Simulation summary

At the HSE06+D3 level, monoclinic C2H8FN4O4P (space group #9) shows a calculated minimum vertical band gap of 6.697 eV. At the HSE06+D3(BJ) level, trigonal Hf3SnS7Se (space group #156) shows a calculated minimum vertical band gap of 2.229 eV and a median of the energy distribution of optical transitions of 5.974 eV. According to r2SCAN+D3(BJ), rhombohedral La2Te2S (space group #166) (+3% biaxial (0001) strain at constant perpendicular cell length) has a calculated minimum vertical band gap of 1.708 eV. At the DFT (PBEsol) level, tetragonal aluminum monoselenide (space group #139) (remark: doubtful: the gap is so narrow that the bands may be crossed or inverted) shows a calculated minimum vertical band gap of 1.233 eV. According to hybrid DFT (HSE06), TlPbBr3 (space group I4/mcm) has a calculated minimum vertical band gap of 2.676 eV and an E − E(Pnma) of 29.60 meV per atom. At the hybrid DFT (HSE06) level, Y3ScO6 (space group R3) (-0.8% uniaxial strain along [0001]) shows a calculated minimum vertical band gap of 6.236 eV, an energy relative to the unstrained structure of 0.427 meV per atom and a tension-positive uniaxial stress of -1.246 GPa. At the B3LYP level, wurtzite cadmium telluride ((10-10) in-plane biaxial strain of -0.8%) shows a calculated minimum vertical band gap of 1.682 eV. As measured, CdTe (P63mc) has a band gap of 1.47 eV (film, UV-Vis absorption). According to DSH, alpha-silver gallium oxide (space group #166) has a calculated minimum vertical band gap of 3.951 eV. In the lab, AgGaO2 (Pna21) shows a band gap of 2.2 eV (powder). According to hybrid DFT (HSE06), Pb3HgSe2Te2 (space group R-3m) has a calculated minimum vertical band gap of 1.105 eV. According to hybrid DFT (HSE06), cubic NaBa2O6At (space group #225) (-2.4% [001] uniaxial strain) has a calculated minimum vertical band gap of 2.910 eV, an energy relative to the unstrained structure of 3.970 meV per atom and a tension-positive uniaxial stress of -3.428 GPa. According to GW (G0W0@r2SCAN), Cd2Mg3S3Se2 (space group Imm2) has a calculated minimum vertical band gap of 3.211 eV. At the DFT (r2SCAN) level, Na4CdAs2 (space group R-3m) (-1.2% biaxial strain in the (0001) plane) shows a calculated minimum vertical band gap of 0.979 eV. At the r2SCAN+D3(BJ) level, monoclinic HCl3 (space group #11) shows a calculated minimum vertical band gap of 2.543 eV. According to r2SCAN+D3(BJ), C30H32N2O2 (space group P-1) (at 3 GPa) has a calculated minimum vertical band gap of 0.906 eV. At the hybrid DFT (HSE06) level, cadmium germanium phosphide chalcopyrite shows a calculated minimum vertical band gap of 1.706 eV. In the lab, it shows a band gap of 1.8 eV (77 K, direct, E parallel c, photoluminescence). According to HSE06+D3(BJ), C4H6I2N2Zn (space group Cmcm) (at 1 GPa) has a calculated minimum vertical band gap of 4.958 eV. According to DFT (r2SCAN), tetragonal CsLaSn2O6 (space group #123) (-0.5% [001] uniaxial strain) has a calculated minimum vertical band gap of 2.115 eV. According to GW (G0W0@HSE06), tetragonal La2Y2O4I3Br (space group #107) has a calculated minimum vertical band gap of 5.674 eV. According to MN12-SX, tetragonal GeSi5C6 (space group #115) has a calculated minimum vertical band gap of 2.390 eV. According to TPSS, monoclinic K2Au2SeS5 (space group #5) has a calculated minimum vertical band gap of 2.092 eV. According to MS1, Ca4PbSeI2 (space group P2/m) (remark: doubtful: the gap is so narrow that the bands may be crossed or inverted) has a calculated minimum vertical band gap of 0.144 eV. At the AK13 level, RbLi3Ga4H4 (space group Pm) shows a calculated minimum vertical band gap of 0.917 eV. At the HISS level, rutile tin dioxide (uniaxial [110] strain of +1.6%, laterally clamped) shows a calculated minimum vertical band gap of 4.208 eV, an energy relative to the unstrained structure of 4.171 meV per atom and a tension-positive uniaxial stress of 7.001 GPa. Measurements on unstrained SnO2 (P42/mnm) find a band gap of 3.5 eV (approximate). According to vdW-DF-cx, orthorhombic Ca3YNP2 (space group #71) (-1.5% [001] uniaxial strain) has a calculated minimum vertical band gap of 0.828 eV.